First-principles data

## In2GeSiO7 (space group No. 8)
r2SCAN meta-GGA results
computed widest gap near the Fermi level: 3.188 eV
computed gap between filled and empty levels: 3.188 eV

## GaAl5As6 (space group Pmm2), P substituting for As (site 2 of 4), 1 in 12
HSE06@PBE results
computed widest gap near the Fermi level: 2.066 eV
computed gap between filled and empty levels: 2.066 eV

## ordered ZnS0.5Se0.5 (space group No. 115), Bi-on-Se substitution, -0.8% biaxial strain in the (001) plane, 1/8 doping
PBE+D3 results
remark: doubtful: the moment doesn't fit the electron count, so bands are partly filled on this k-mesh
computed widest gap near the Fermi level: 0.773 eV
computed gap between filled and empty levels: 0.000 eV

## magnesium zinc oxide MgZn5O6 (space group No. 146), neutral Zn monovacancy (site 3 of 3), supercell of 24 atoms
PW91 results
remark: doubtful: the moment doesn't fit the electron count, so bands are partly filled on this k-mesh
computed widest gap near the Fermi level: 1.546 eV
computed gap between filled and empty levels: 0.000 eV

## Sc3InAlN5 (space group R3m), Hg substituting for Al, 1 in 4
DFT-LDA results
computed widest gap near the Fermi level: 0.585 eV
computed gap between filled and empty levels: 0.000 eV

## HfZrS3Se (space group No. 6)
PBE+D3(BJ) results
computed widest gap near the Fermi level: 0.569 eV
computed gap between filled and empty levels: 0.569 eV

## gallium scandium indium oxide Ga2ScInO6 (space group No. 146), neutral Ga self-interstitial, supercell of 40 atoms
r2SCAN meta-GGA results
computed widest gap near the Fermi level: 2.240 eV
computed gap between filled and empty levels: 0.000 eV

## zinc-blende Si0.5Ge0.5, C-on-Si substitution, substituted fraction x = 1/16
HSE06@PBE results
computed widest gap near the Fermi level: 0.872 eV
computed gap between filled and empty levels: 0.872 eV
experiment: Si0.5Ge0.5 (alloy, amorphous): optical gap = 1.43 eV (film, hydrogenated a-Si,Ge:H, about 50 at.% Ge, magnetron sputtered, Tauc plot)

## GeSiO4 (space group C2221), neutral Si interstitial, 24-atom cell
HSE06+D3(BJ) results
computed widest gap near the Fermi level: 3.613 eV
computed gap between filled and empty levels: 3.613 eV

## BeZnO2 (space group P3m1)
HSE06 hybrid DFT results
computed widest gap near the Fermi level: 2.717 eV
computed gap between filled and empty levels: 2.717 eV

## TiO2-II (space group Pbcn), neutral Li interstitial, 24-atom cell
PW91 results
computed widest gap near the Fermi level: 2.656 eV
computed gap between filled and empty levels: 0.000 eV
experiment: TiO2 (Pbcn): band gap = 3.18 eV (powder, nanostructure, valence-loss EELS and UV-VIS diffuse reflectance)

## Ga4PN3 (space group No. 215)
HSE06 hybrid DFT results
computed widest gap near the Fermi level: 0.753 eV
computed gap between filled and empty levels: 0.753 eV

## yttrium scandium aluminum nitride YScAlN3 (space group No. 156), neutral Y antisite on the Sc site, supercell of 24 atoms
DFT-LDA results
computed widest gap near the Fermi level: 0.240 eV
computed gap between filled and empty levels: 0.240 eV

## Cd4SSe3 (space group Pm), As substituting for Se (site 3 of 3), 16.7% As
DFT (PBE) results
computed widest gap near the Fermi level: 0.469 eV
computed gap between filled and empty levels: 0.000 eV

## YGa4AlN6 (space group P3m1), C substituting for N (site 6 of 6), 5.56% C
PW91 results
computed widest gap near the Fermi level: 1.469 eV
computed gap between filled and empty levels: 0.000 eV

## alpha-trisilicon tetranitride
HSE06@PBE results
computed widest gap near the Fermi level: 6.131 eV
computed gap between filled and empty levels: 6.131 eV
experiment: optical gap = 5.6 eV (powder, diffuse reflectance edge)

## GaAl2P3 (space group C222), neutral Ga vacancy, 24-atom cell
SCAN results
computed widest gap near the Fermi level: 1.549 eV
computed gap between filled and empty levels: 0.000 eV

## KNa4Cl5 (space group C2/m), neutral Cl vacancy (site 1 of 3), 30-atom cell
r2SCAN meta-GGA results
computed widest gap near the Fermi level: 4.141 eV
computed gap between filled and empty levels: 0.476 eV

## ordered Hf0.5Zr0.5O2 (space group No. 88), neutral Li interstitial defect, supercell of 24 atoms
HSE06@PBE results
computed widest gap near the Fermi level: 4.738 eV
computed gap between filled and empty levels: 0.864 eV
net spin moment of the cell: 1 μB
largest spin moment on one atom: 0.146 μB

## zinc-blende BP (space group F-43m)
rSCAN results
computed widest gap near the Fermi level: 1.442 eV
computed gap between filled and empty levels: 1.442 eV
experiment: band gap = 2.0 eV (zinc blende)

## MgZnO2 (space group R-3m)
optB86b-vdW results
computed widest gap near the Fermi level: 2.357 eV
computed gap between filled and empty levels: 2.357 eV
experiment: Mg0.5Zn0.5O (alloy): band gap = 4.5 eV (film)

## gallium aluminum nitride Ga2AlN3 (space group No. 8), neutral Al antisite on the Ga site (site 3 of 4), supercell of 24 atoms
HSE06@PBE results
computed widest gap near the Fermi level: 4.100 eV
computed gap between filled and empty levels: 4.100 eV
experiment: Ga2AlN3 (alloy, P63mc): band gap = 4.09 eV (film, photoluminescence peak)

## ordered Hf0.5Ti0.5O2 (space group No. 12)
vdW-DF-cx results
computed widest gap near the Fermi level: 2.731 eV
computed gap between filled and empty levels: 2.731 eV
experiment: Hf0.5Ti0.5O2 (orthorhombic, Pbcn): optical gap = 3.42 eV (film, as deposited, indirect allowed transition, XPS Hf:Ti 0.48:0.52, optical absorption)

## Al6AsP2Sb3 (space group No. 8), Te-on-As substitution, substituted fraction x = 1/4
DFT (PBE) results
computed widest gap near the Fermi level: 0.380 eV
computed gap between filled and empty levels: 0.000 eV

## AlB2P3 (space group No. 36)
HSE06 hybrid DFT results
computed widest gap near the Fermi level: 1.797 eV
computed gap between filled and empty levels: 1.797 eV

## potassium gold sulfide KAuS (space group No. 63), P-on-S substitution, substituted fraction x = 1/8
HSE06@PBE results
computed widest gap near the Fermi level: 1.399 eV
computed gap between filled and empty levels: 1.158 eV
net spin moment of the cell: 1 μB
largest spin moment on one atom: 0.221 μB

## silver aluminum gallium selenide Ag2AlGaSe4 (space group No. 82), neutral Al antisite on the Ag site (site 2 of 2), supercell of 40 atoms
r2SCAN meta-GGA results
computed widest gap near the Fermi level: 1.036 eV
computed gap between filled and empty levels: 0.198 eV

## ordered Sn0.5Ge0.5O2 (space group No. 31), neutral O monovacancy (next to 3 Sn), supercell of 24 atoms
HSE06 hybrid DFT results
computed widest gap near the Fermi level: 1.456 eV
computed gap between filled and empty levels: 1.456 eV

## indium gallium aluminum nitride In3Ga2Al3N8 (space group No. 6)
HSE06 hybrid DFT results
computed widest gap near the Fermi level: 2.321 eV
computed gap between filled and empty levels: 2.321 eV

## ordered Hf0.5Ti0.5S2 (space group No. 164)
HSE06 hybrid DFT results
computed widest gap near the Fermi level: 1.081 eV
computed gap between filled and empty levels: 1.081 eV

## GaTe, sheet
HSEsol results
computed widest gap near the Fermi level: 2.079 eV
computed gap between filled and empty levels: 2.079 eV

## InAl2As2P (space group No. 156)
DFT-LDA results
computed widest gap near the Fermi level: 1.217 eV
computed gap between filled and empty levels: 1.217 eV